Calculated properties

C₁₄H₁₆Cl₂N₂O₆ (space group #2), (100) in-plane biaxial strain of -1.2% by rVV10 -> calculated Eg 1.4 eV
Al₈P₅Bi₃ (space group #38) by DFT (PBEsol) -> G_VRH 33.59 GPa, E_VRH 86.23 GPa, Poisson's ratio (Hill) 0.283, speed of sound (longitudinal, polycrystalline) 5.091 km s⁻¹, polycrystalline transverse sound velocity 2.799 km s⁻¹, Debye temperature from elastic wave velocities 321.4 K
ZnS (space group #186), at p = 5 GPa by HSE06 hybrid DFT -> mean atomic volume 19 Å3/atom [observed: ZnS (8-layer polytype, P63mc) at ambient pressure: volume 19.71 Å³/atom (diffraction)]
tetragonal Ti₃Bi₄O₁₂ by r2SCAN meta-GGA -> mean atomic volume 13 Å3/atom [observed: Ti3Bi4O12 (Fmmm): volume 12.97 Å³/atom (diffraction)]